* Tb2Cr2C3 (C2/m): r²SCAN (remark: 4f levels left out) theoretical energy gap 0.00 eV
* silver aluminum telluride (I-42d): r2SCAN+rVV10 bulk modulus 50 GPa
* W5Mn4Ru (P4/mmm), double counting: fixed, bands: r2scan, kelvin: 600: r2SCAN+DMFT at 600 K with a fixed double counting smaller of the magnetic-ion shares of the valence and conduction band edge states in DMFT, taken as 0 when no gap exists or a wide band sets it 0.00 %, mean persistent Mn moment (DMFT) 0.46 Bohr magnetons
* GdZnAlGe2 (P3m1), (10-12) surface: r²SCAN surface energy γ 0.95 J/m^2
* PbCu2TeS2 (Cmc21): GGA-PBEsol ΔEf -0.19 eV atom⁻¹
* Ga4SbAs3 (P-43m), (111) surface: r²SCAN (remark: may be polar) surface energy γ 0.86 J/m^2
* Zr4InC3 (P6_3/mmc): r²SCAN ρ 6.79 g/cm^3, energy relative to the most stable decomposition products 0 meV atom⁻¹, atomisation energy per atom 6.94 eV atom⁻¹, density of states at the Fermi level 0.21 per eV per atom
* CuBS2 (I-42d): HSE06 theoretical minimum direct energy gap 2.74 eV [expt.: optical gap 3.61 eV (at an unstated temperature, by diffuse reflectance, on a powder)]
* low-temperature Co3Sn2: r²SCAN theoretical energy gap 0.00 eV
* RbLiS (P4/nmm), (001) surface: r²SCAN surface energy γ 0.15 J/m^2
* Ba3Ti3O8 (P-1): r2SCAN+U bulk modulus 135 GPa
* γ-Ti3O5 (C2/c), (10-1) surface: r²SCAN work function Φ 4.18 eV
* vanadium monoxide (Pmmn): r2SCAN+U theoretical energy gap 2.28 eV
* Mg2BiN (R-3m): r2SCAN+rVV10 total magnetic moment per atom 0.00 Bohr magnetons per atom
* Sr6Sn2NF (Fm-3m): r2SCAN+rVV10 total magnetic moment per atom 0.00 Bohr magnetons per atom
* V2SiC (P6_3/mmc): r²SCAN V/N 11.2 Å³ per atom